Simulation summary

compound & space group & system & functional & volume [A^3/atom] & lab value \\
\hline
MnRhTe & F-43m & - & optB88-vdW & 19.9 & - \\
trigonal niobium tin sulfide (NbSn3S8) & P-3m1 & at 2 gigapascals & rVV10 & 22.0 & - \\
orthorhombic Ca2AsN3 & Cmc2_1 & - & PET-OMat-S (machine-learned potential) & 15.5 & - \\
CrB-type NiB & - & - & HSE06 hybrid DFT & 7.8 & volume 8.02 Å³/atom (diffraction) \\
tetragonal vanadium oxide (VO) & P4/nmm & - & HSE06 hybrid DFT & 8.6 & VO (Fm-3m): volume 8.74 Å³/atom (diffraction) \\
hexagonal Zr4N2SbS & P-6m2 & - & r2SCAN+SOC & 16.2 & - \\
monoclinic ruthenium germanide (Ru5Ge) & P2/m & under uniaxial strain of -1% in the [010] direction & SOGGA & 13.4 & - \\
cubic Mg6ZnGa intermetallic & Pm-3 & - & PET-OMAD-S (machine-learned potential) & 20.0 & - \\